hexagonal Sc3In (P63/mmc) / vdW-DF3-opt2 / spin contribution to the Sc magnetic moment: 0.32 Bohr magnetons; vs measured: ordered moment = 0.066 μB (for Sc, magnetisation)
C15 ScNi2 / vdW-DF3-opt2 / spin contribution to the Sc magnetic moment: 0.00 Bohr magnetons / spin contribution to the Ni magnetic moment: 0.00 Bohr magnetons
C14 ScFe2 (P63/mmc) / r2SCAN+D3 / spin contribution to the Sc magnetic moment: 0.72 Bohr magnetons / spin contribution to the Fe magnetic moment: 2.44 Bohr magnetons
ScCo2 (Fd-3m) / AM05 / spin contribution to the Sc magnetic moment: 0.00 Bohr magnetons / spin contribution to the Co magnetic moment: 0.00 Bohr magnetons
hcp Sc (P63/mmc) / DFT-HSE06 / spin contribution to the Sc magnetic moment: 0.46 Bohr magnetons
hexagonal Sc2Al (P63/mmc) / vdW-DF3-opt2 / spin contribution to the Sc magnetic moment: 0.00 Bohr magnetons
tetragonal Sc2Co (I4/mcm) / DFT-PBE / spin contribution to the Sc magnetic moment: 0.00 Bohr magnetons / spin contribution to the Co magnetic moment: 0.00 Bohr magnetons